DFT results

TaSi2 (Fddd) was studied in r2SCAN, where its mean atomic volume equals 14.6 Å^3/atom. Experiment gives TaSi2 (P6422) a volume of 14.47 Å³/atom (diffraction). calcium-ferrite-type CaGa2O4 (Pnma, no. 62) was studied in r2SCAN's harmonic phonons, where its band-gap ZPR (fixed lattice, r2SCAN phonons) equals -507 meV and its electron–phonon band gap shift at 300 K from r2SCAN phonons, excluding thermal expansion equals -590 meV.